DFT results

Al1 As2 B1 [#160] by r²SCAN+D3(BJ) -> atomic volume 18.0 Å^3/atom
Ba3 S6 Y2 [#139] by r²SCAN+D3(BJ) -> lowest zone-center optical phonon frequency (negative if imaginary) 11.69 cm^-1, average high-frequency dielectric constant 4.809, n∞ (orientational average) 2.193
SnO [Pca21], at 6 GPa by HISS -> calculated minimum direct energy gap 2.398 eV [lab value: SnO (P4/nmm) at ambient pressure: smallest direct gap 2.5 eV]
Cd2 In1 O8 Sc3 [#166], -1.2% isotropic strain within the (0001) plane by DFT (r2SCAN) -> lattice constant a 6.316 Å, unit-cell edge length c 15.88 Å, ρ 5.472 g/cc, average nearest-neighbour interatomic distance 2.127 Å, minimum distance from O to its nearest neighbors 2.112 Å, longest O bond length in the first coordination shell 2.192 Å
CaMgSn [P4/nmm] by PET-OMAD-S (machine-learned potential) (remark: without LO-TO splitting) -> highest optical phonon frequency at Γ 249 cm^-1
As1 Ge1 Rb1 [#156] by DFT-PBEsol (remark: without LO-TO splitting) -> highest optical phonon frequency at Γ 251 cm^-1
Sc2Ti3Ir [R-3m] by hybrid DFT (HSE06) -> density of states within about 0.2 eV of the Fermi energy 0.588 states/eV per atom, near-EF spin polarization -41.66 %, isotropic shear modulus μ (Hill approximation) 45.00 GPa, E_Hill 119.7 GPa, C11 159.6 GPa, C12 88.91 GPa
Heusler NbCo2Sn by PBEsol+SOC -> density of states within about 0.2 eV of the Fermi energy 1.281 states/eV per atom, largest local spin magnetic moment μ_spin 0.849 Bohr magnetons, maximum absolute site-resolved orbital moment m_orb 0.051 Bohr magnetons
ScAlN2 [P4/nmm], at 3 GPa by DFT (r2SCAN) (remark: without LO-TO splitting) -> highest optical phonon frequency at Γ 814 cm^-1
Sc2GaAl3P6 [P31m] by DFT (LDA) -> average electron effective mass 1.09 m_0
As1 B4 N2 P1 [#156], at a pressure of 6 GPa by DFT (r2SCAN) (remark: without LO-TO splitting) -> highest optical phonon frequency at Γ 1016 cm^-1
ordered Ta0.5Nb0.5CoSi0.25Ge0.75 [#121] by DFT-PBEsol -> transverse sound velocity vt of the polycrystalline aggregate 3.394 km/s, Debye temperature derived from elastic moduli 457.6 K
Co1 Mo4 Nb1 [#35], +0.8% isotropic strain within the (001) plane by DFT (LDA) -> density of states within about 0.2 eV of the Fermi energy 0.779 states/eV per atom
Tl3TaSe4 [I-43m] by hybrid DFT (HSE06) -> calculated minimum direct energy gap 3.005 eV
Pt1 S6 Se2 Sn3 [#156], ε_[11-20] = -1.2%, uniaxial by PET-OMat-S+D3(BJ) (machine-learned potential) -> atomic volume 22.0 Å^3/atom
zinc-blende InP [F-43m], +2% biaxial strain in the (110) plane by DFT (LDA) (remark: without LO-TO splitting) -> highest optical phonon frequency at Γ 299 cm^-1 [lab value: unstrained InP (zinc blende, F-43m): highest zone-centre phonon 305 cm⁻¹ (single crystal, 300 K, Raman scattering)]